DFT results

With r²SCAN+rVV10, we obtain for the (0001) surface of HfTiMnNiSi2 [P31m] a surface energy of 2.74 J/m^2.

Calculations on the (301) surface of Mo2NiB2 [P4/mbm] (no spin) with r²SCAN yield a surface energy of 3.19 J/m^2.

With r²SCAN+rVV10, we obtain for the (2-1-13) face of rhombohedral Sc3RhO6 [No. 146] (remark: may be polar) a surface energy of 2.01 J/m^2.

Calculations on the (061) surface of WMo2B2 [Cmmm] with r²SCAN yield a work function Φ of 4.76 eV.

Calculations on CaPd3 [P63/mmc] with r²SCAN yield a bulk modulus of 103 GPa.

Calculations on orthorhombic InGa3N4 [No. 26] with r²SCANh yield a theoretical E_gap of 2.18 eV. As measured, In0.25Ga0.75N (alloy, wurtzite, P63mc) has a band gap of 2.71 eV (film, spectroscopic ellipsometry).

With the learned potential PET-MAD, at its own relaxed structure and not DFT's, we obtain for monoclinic Y2MgO4 [No. 11] a volume V after geometry optimisation with a machine-learned force field of 14.71 Å³/atom, a formation energy from a machine learning potential at its own optimized geometries of -3.472 eV per atom and a MLIP energy above competing phases (MLIP-relaxed structures) of 163 meV/atom.

With r²SCAN+rVV10, we obtain for NiAgZnBi2 [P1] a ΔHf of -0.05 eV per atom.

Calculations on the (0 1 1) face of orthorhombic Nb3Fe10Ga7 [No. 71] with r²SCAN yield a surface energy of 1.92 J/m^2.

With HSE06, we obtain for Si2O3NH [I-42d] a theoretical E_gap of 6.03 eV.

Calculations on monoclinic CaSmAlTiO6 [No. 7] with B3LYP (remark: 4f levels left out) yield a theoretical E_gap of 5.19 eV.

Calculations on tetragonal CaIn2TiO6 [No. 136] with r²SCAN yield a magnetic moment of 0.00 μ_B/atom.

With PBEsol+DMFT at 600 K, paramagnetic, we obtain for monoclinic CaMnSi2O6 [No. 15] (double counting: following, bands: pbesol, kelvin: 600) a DMFT band gap in the paramagnetic phase of 4.7 eV, a largest PM-state long-lived site magnetic moment along one axis calculated with DMFT of 4.85 μ_B and a maximum DMFT instantaneous local moment √⟨m_z²⟩ of 4.87 μ_B.

Calculations on orthorhombic KBa3CrTiRu2O12 [No. 67] with r²SCAN yield a ΔHf of -2.39 eV per atom.

Calculations on hexagonal NbNi2As3 [No. 187] with r²SCAN+rVV10 yield a density of 7.99 g/cm^3, a decomposition energy (negative if stable) of -10 meV/atom, an energy of cohesion of 4.79 eV per atom and a density of states at the Fermi energy of 0.28 per eV per atom.

Calculations on TiVSi4 [P6422] with r²SCAN yield a bulk modulus of 169 GPa.

Calculations on monoclinic Zn4InP5 [No. 10] with r²SCAN+rVV10 yield a ΔHf of -0.26 eV per atom.

Calculations on tetragonal YFe2BeSi [No. 107] with r²SCAN yield a density of 5.43 g/cm^3, a decomposition energy (negative if stable) of 124 meV/atom, an energy of cohesion of 4.69 eV per atom and a density of states at the Fermi energy of 0.50 per eV per atom.

Calculations on trigonal HfSnWSe6 [No. 162] with r²SCAN+rVV10 yield a density of 7.09 g/cm^3, a decomposition energy (negative if stable) of 183 meV/atom, an energy of cohesion of 4.55 eV per atom and a density of states at the Fermi energy of 0.28 per eV per atom.

Calculations on Fe5O8 [Pmna] with r²SCAN+U yield a magnetic moment of 0.31 μ_B/atom.

With r²SCAN+U, we obtain for rhombohedral Cr3WO6 [No. 146] a density of 7.04 g/cm^3 and a decomposition energy (negative if stable) of 83 meV/atom.

With r²SCAN+U, we obtain for orthorhombic PrEuTiO4 [No. 33] a density of 6.93 g/cm^3 and a decomposition energy (negative if stable) of 29 meV/atom.

Calculations on orthorhombic Ti2Ge2O5 [No. 25] with r²SCAN+U yield a ΔHf of -2.48 eV per atom.

With r²SCAN, we obtain for tetragonal NbPt3 [No. 139] a density of 18.01 g/cm^3, an energy of cohesion of 6.58 eV per atom and a density of states at the Fermi energy of 0.487 per eV per atom.